Computed values

FeVSi2(100) in P2_1, #4, 4.6 Å thick layer | PBE (remark: doubtful) | electronic DOS in a window of about ±0.2 eV centered on the Fermi energy: 0.795 states/eV per atom
HfTiC2 in P4/mmm | LDA (VWN) | electronic DOS in a window of about ±0.2 eV centered on the Fermi energy: 0.154 states/eV per atom | mean Fermi velocity ⟨vF⟩: 5.107 10⁵ m/s
calcium copper oxychloride (Ca2CuO2Cl2) in I4/mmm, #139, (100) surface plane, 7.7 Å thick layer | PBE | electronic DOS in a window of about ±0.2 eV centered on the Fermi energy: 0.324 states/eV per atom
D019 MgCd3(0001), 5.0 Å thick layer | LDA | electronic DOS in a window of about ±0.2 eV centered on the Fermi energy: 0.329 states/eV per atom
NbWS3Se in Cm, sheet, 2 layers | r²SCAN+D3(BJ) | electronic DOS in a window of about ±0.2 eV centered on the Fermi energy: 0.425 states/eV per atom
fcc nickel | rSCAN | electronic DOS in a window of about ±0.2 eV centered on the Fermi energy: 1.244 states/eV per atom | mean Fermi velocity ⟨vF⟩: 3.550 10⁵ m/s | spin polarisation in the vicinity of the Fermi level: -77.00 % | largest on-site spin moment: 0.793 μ_B [experiment: ordered moment = 0.62 μB (for Ni, neutron scattering)]
Si6C3SnGe2(010) in Cm, #8, 5.4 Å thick layer | PBE | electronic DOS in a window of about ±0.2 eV centered on the Fermi energy: 0.435 states/eV per atom
ScAgCdAl in F-43m, (110) surface, 7.0 Å film | PBEsol | electronic DOS in a window of about ±0.2 eV centered on the Fermi energy: 0.613 states/eV per atom
PdNi3, (110) film, about 8 Å thick ({111} on the underlying cubic axes), with In for the outermost Pd | r²SCAN | electronic DOS in a window of about ±0.2 eV centered on the Fermi energy: 0.934 states/eV per atom | spin polarisation in the vicinity of the Fermi level: -62.50 % | largest on-site spin moment: 0.809 μ_B
Cu2NiSn(001) in Cmcm, #63, 8.7 Å thick layer | RPBE (remark: doubtful) | electronic DOS in a window of about ±0.2 eV centered on the Fermi energy: 0.459 states/eV per atom
Zr3WRu2Si3(010) in Amm2, #38, 5.9 Å thick layer | PBE | electronic DOS in a window of about ±0.2 eV centered on the Fermi energy: 0.954 states/eV per atom
LiAg2Cd(110) in Fm-3m, #225, 7.0 Å thick layer | PBE (remark: doubtful) | electronic DOS in a window of about ±0.2 eV centered on the Fermi energy: 0.385 states/eV per atom
TaMoSe4 in Pmmn, #59, freestanding sheet, thickness 1 layer | optB88-vdW | electronic DOS in a window of about ±0.2 eV centered on the Fermi energy: 0.608 states/eV per atom
B1 zirconium nitride(110), 9.6 Å thick layer | WC | electronic DOS in a window of about ±0.2 eV centered on the Fermi energy: 0.343 states/eV per atom
NaBi, (110)-cut slab, t_film ≈ 14 Å, surface ∥ parent {100}_cubic, outermost Na → Cd | LDA (remark: doubtful) | electronic DOS in a window of about ±0.2 eV centered on the Fermi energy: 0.465 states/eV per atom
TiNbRu2(110) in Fm-3m, #225, 4.4 Å thick layer | LDA | electronic DOS in a window of about ±0.2 eV centered on the Fermi energy: 0.903 states/eV per atom
NiAs-type chromium antimonide(10-10) in P6_3/mmc, #194, 10.3 Å thick layer | PBEsol | electronic DOS in a window of about ±0.2 eV centered on the Fermi energy: 0.528 states/eV per atom | spin polarisation in the vicinity of the Fermi level: 39.29 % | largest on-site spin moment: 2.999 μ_B
RuB2 in Pmmn, (100) surface, 8.5 Å film | r²SCAN+D3(BJ)-ATM | electronic DOS in a window of about ±0.2 eV centered on the Fermi energy: 0.267 states/eV per atom
α-scandium | PBEsol | electronic DOS in a window of about ±0.2 eV centered on the Fermi energy: 1.913 states/eV per atom | mean Fermi velocity ⟨vF⟩: 2.451 10⁵ m/s
LaCu2Ge2 in I4/mmm, #139 | PBE | electronic DOS in a window of about ±0.2 eV centered on the Fermi energy: 0.280 states/eV per atom
MgPb(100) in Pmma, #51, 10.7 Å thick layer | PBE+D3(BJ) (remark: doubtful) | electronic DOS in a window of about ±0.2 eV centered on the Fermi energy: 0.367 states/eV per atom
fcc lithium(001), 17.2 Å thick layer | LDA | electronic DOS in a window of about ±0.2 eV centered on the Fermi energy: 0.499 states/eV per atom
PtPd3Ni2Si3(010) in Amm2, #38, 21.2 Å thick layer | PBE | electronic DOS in a window of about ±0.2 eV centered on the Fermi energy: 0.266 states/eV per atom
Li2LuIn in Fm-3m, #225 | rev-vdW-DF2 | electronic DOS in a window of about ±0.2 eV centered on the Fermi energy: 0.222 states/eV per atom | mean Fermi velocity ⟨vF⟩: 3.957 10⁵ m/s
GaAl3(100) in P2_1/m, #11, 6.6 Å thick layer | PBE | electronic DOS in a window of about ±0.2 eV centered on the Fermi energy: 0.410 states/eV per atom
layered LiTiO2(11-20), 7.2 Å thick layer | LDA | electronic DOS in a window of about ±0.2 eV centered on the Fermi energy: 0.254 states/eV per atom
PtNiGeSi(010) in P2_1/m, #11, 3.5 Å thick layer | PBEsol | electronic DOS in a window of about ±0.2 eV centered on the Fermi energy: 0.383 states/eV per atom
vanadium nitride (VN) in P6_3/mmc, #194, (11-20) surface plane, 4.1 Å thick layer | PBE | electronic DOS in a window of about ±0.2 eV centered on the Fermi energy: 0.911 states/eV per atom
TiTaSiGe in Pmn2_1, #31 | revPBE | electronic DOS in a window of about ±0.2 eV centered on the Fermi energy: 0.622 states/eV per atom
niobium digermanide (NbGe2) in I4/mmm, #139, (001) surface plane, 12.7 Å thick layer | r²SCAN | electronic DOS in a window of about ±0.2 eV centered on the Fermi energy: 0.320 states/eV per atom
δ-NbNi3(100), 4.2 Å thick layer | PBEsol | electronic DOS in a window of about ±0.2 eV centered on the Fermi energy: 0.867 states/eV per atom
δ-tungsten mononitride(11-20) in P-6m2, #187, 8.5 Å thick layer | LDA | electronic DOS in a window of about ±0.2 eV centered on the Fermi energy: 0.545 states/eV per atom